DFT results

Compound; Space group; System; measured; Theory; Work function [eV]
orthorhombic Dy3SiS2; Immm, no. 71; (105) face; -; DFT (r2SCAN); 2.9
tetragonal NiGdSb2; P4/nmm, no. 129; (001) face; -; DFT (r2SCAN); 4.7
ThFe2Si2; I4/mmm; (103) surface, no spin; -; DFT (r2SCAN); 3.9
cubic GaNi6La12; Im-3, no. 204; (321) face, non-spin-polarized; -; DFT (r2SCAN); 2.8
tetragonal Ni2LaGeSb; P4/nmm, no. 129; (103) face, non-spin-polarized; -; DFT (r2SCAN); 4.0
hexagonal Sn4Mn6HoGe2; P6/mmm, no. 191; (10-11) face; -; RPBE; 4.2
Cu7Be; P4/mmm; (110) surface; -; DFT (r2SCAN); 4.6
orthorhombic NiNbGe; Pnma, no. 62; (012) face, non-spin-polarized; -; DFT (r2SCAN); 4.4
Ti3CuO; Cmcm; (130) surface; -; r²SCAN+rVV10; 3.9
tetragonal CdBa3O; I4/mcm, no. 140; (111) face; -; r²SCAN+rVV10; 2.4
rhombohedral CoFe2Lu; R-3m, no. 166; (0001) face; -; DFT (r2SCAN); 3.0
Heusler SnPd2Sc; Fm-3m, no. 225; (331) face; -; DFT (r2SCAN); 4.3
A15 V3Si; Pm-3n; (211) surface; V3Si (A15 (beta-tungsten structure), Pm-3n): work function = 4.4 eV ((001) face, previous measurement quoted); DFT (r2SCAN); 4.0
hexagonal V5Ge3B; P63/mcm, no. 193; (21-30) face; -; DFT (r2SCAN); 4.6
orthorhombic CuPd2La; Pnma, no. 62; (101) face; -; DFT (r2SCAN); 2.6
Nb5AlC2; Immm; (001) surface; -; DFT (r2SCAN); 4.3
cubic MgLa3N; Pm-3m, no. 221; (111) face; -; r²SCAN+rVV10; 3.2
monoclinic Ta4BS5; C2/m, no. 12; (100) face; -; DFT (r2SCAN); 4.4
tetragonal V5GeSi2; I4/mcm, no. 140; (310) face; -; DFT (r2SCAN); 4.3
LuRh2Tl; Fm-3m; (110) surface; -; DFT (r2SCAN); 4.0
orthorhombic W2Si; Fddd, no. 70; (101) face; -; DFT-PBEsol; 4.7
tetragonal Ga2Y4N; I4/mmm, no. 139; (001) face; -; r²SCAN+rVV10; 2.9
orthorhombic Al5Rh3Ca2; Ibam, no. 72; (121) face; -; DFT (r2SCAN); 3.0
orthorhombic CoZrP; Pnma, no. 62; (013) face, non-spin-polarized; -; r²SCAN+rVV10; 3.9